Computed values

formula, space group, case, theory, remark, result, observed
fergusonite lanthanum orthoniobate, "C2/c, monoclinic", "Nb-site Cd, on 1 of 4 sublattice sites", DD-PBE0, -, calculated largest gap near E_F 2.668 eV; calculated energy gap between occupied and unoccupied states 0.833 eV; net spin magnetization integrated over the cell 3 μ_B; highest spin magnetic moment among all atomic sites 0.650 μ_B, "LaNbO4 (C2/c): optical gap 4.35 eV (from a fit that allows for excitons, at an unstated temperature, by diffuse reflectance, on a powder)"
orthorhombic Fr4AuBr3, "Cmmm, orthorhombic", "Au-site Zn, on 1 of 4 sublattice sites", r²SCAN, -, calculated largest gap near E_F 2.903 eV; calculated energy gap between occupied and unoccupied states 0.243 eV, -
monoclinic Pb8S5Se3, "P2/m, monoclinic", -, SCAN+rVV10, -, calculated largest gap near E_F 0.566 eV; calculated energy gap between occupied and unoccupied states 0.566 eV, -
ZrTiGe2O8, P2, "neutral Ge vacancy (site 2 of 2), 24-atom cell", TASK, -, calculated largest gap near E_F 2.257 eV; calculated energy gap between occupied and unoccupied states 0.000 eV, -
MgCdZn2Te4, I-42m, -, HSE, -, calculated largest gap near E_F 2.155 eV; calculated energy gap between occupied and unoccupied states 2.155 eV, -
tetragonal germanium disulphide, "P4_2/nmc, tetragonal", "Ge-site Re, on 1 of 8 sublattice sites", HSE06+D3(BJ), "doubtful: a hybrid seldom loses a moment, so this one has probably kept a false state from its start", calculated largest gap near E_F 0.820 eV; calculated energy gap between occupied and unoccupied states 0.000 eV; net spin magnetization integrated over the cell 0.000 μ_B; highest spin magnetic moment among all atomic sites 0.000 μ_B, undoped GeS2 (phase not stated): band gap 3.4 eV
rhombohedral BaB2GeO6, "R-3, rhombohedral", -, HSE, -, calculated largest gap near E_F 6.162 eV; calculated energy gap between occupied and unoccupied states 6.162 eV, -
fergusonite lutetium orthotantalate, "C2/c, monoclinic", "Lu-site Re, 25% Re doping", B1WC, -, calculated largest gap near E_F 2.351 eV; calculated energy gap between occupied and unoccupied states 1.472 eV; net spin magnetization integrated over the cell 2 μ_B; highest spin magnetic moment among all atomic sites 1.746 μ_B, -
monoclinic potassium metatantalate, "C2/c, monoclinic", -, HSE, -, calculated largest gap near E_F 5.034 eV; calculated energy gap between occupied and unoccupied states 5.034 eV, KTaO3 (Pm-3m): band gap 3.6 eV (n-type)
monoclinic silver metaborate, "C2/m, monoclinic", "B-site Si, on 1 of 8 sublattice sites", BLYP, -, calculated largest gap near E_F 1.410 eV; calculated energy gap between occupied and unoccupied states 0.000 eV, -
AsS2, P21, "Ni substituting for S (site 4 of 8), 1 in 16", HSE, -, calculated largest gap near E_F 1.789 eV; calculated energy gap between occupied and unoccupied states 1.789 eV, -
monoclinic Hg2InAlCl4, "Cm, monoclinic", -, r2SCAN+D3(BJ), -, calculated largest gap near E_F 1.403 eV; calculated energy gap between occupied and unoccupied states 1.403 eV, -
tetragonal magnesium germanium diphosphide, "I-42d, tetragonal", -, HSE, -, calculated largest gap near E_F 2.106 eV; calculated energy gap between occupied and unoccupied states 2.106 eV, "MgGeP2 (sphalerite, F-43m): band gap 2.0 eV"
triclinic InSb5Te9, "P1, triclinic", "neutral Sb-on-Te antisite (site 5 of 9), 30 atoms per supercell", HSE06+D3(BJ), -, calculated largest gap near E_F 0.337 eV; calculated energy gap between occupied and unoccupied states 0.000 eV, -
monoclinic WAlO4, "C2/m, monoclinic", "Al-site Ta, 16.7% Ta doping", TASK, -, calculated largest gap near E_F 1.437 eV; calculated energy gap between occupied and unoccupied states 0.000 eV, -
monoclinic Na2In2GeSe6, "Cc, monoclinic", -, HSE, -, calculated largest gap near E_F 2.349 eV; calculated energy gap between occupied and unoccupied states 2.349 eV, band gap 2.47 eV (monoclinic)
triclinic SrCaZn2As3, "P-1, triclinic", -, HISS, -, calculated largest gap near E_F 1.125 eV; calculated energy gap between occupied and unoccupied states 1.125 eV, -
Zn2SiO4, I-42d, "H substituting for O, 1 in 16", CAM-B3LYP, doubtful, calculated largest gap near E_F 3.992 eV, "undoped Zn2SiO4 (willemite, R-3): band gap 5.4 eV"
stannite CZGeS, -, "S-site Sn, 12.5% Sn doping", HSE, doubtful: the cell isn't fully relaxed, calculated largest gap near E_F 0.291 eV; calculated energy gap between occupied and unoccupied states 0.291 eV, "undoped Cu2ZnGeS4 (stannite, I-42m): band gap 2.25 eV (300 K, direct)"
rhombohedral cadmium carbodiimide, "R-3m, rhombohedral", "Cd-site Ga, 12.5% Ga doping", TASK, -, calculated largest gap near E_F 2.715 eV; calculated energy gap between occupied and unoccupied states 0.000 eV, -
2H-WSe2, P63/mmc, "Cr substituting for W, 1 in 8", DD-r2SCANH, -, calculated largest gap near E_F 1.172 eV; calculated energy gap between occupied and unoccupied states 1.172 eV, "undoped WSe2 (2H, P63/mmc): band gap 1.3 eV (time-resolved ARPES)"
layered LiRhO2, "R-3m, rhombohedral", "neutral Rh vacancy, 28 atoms per supercell", LDA, -, calculated largest gap near E_F 1.125 eV; calculated energy gap between occupied and unoccupied states 0.190 eV, -
tetragonal Sc5Al3N8, "P4mm, tetragonal", "neutral Sc vacancy (site 3 of 4), 32 atoms per supercell", rSCAN, -, calculated largest gap near E_F 0.590 eV; calculated energy gap between occupied and unoccupied states 0.000 eV, -
tetragonal B4PAsSb2, "I-42m, tetragonal", "neutral As-on-P antisite, 40 atoms per supercell", HSE, -, calculated largest gap near E_F 1.328 eV; calculated energy gap between occupied and unoccupied states 1.328 eV, -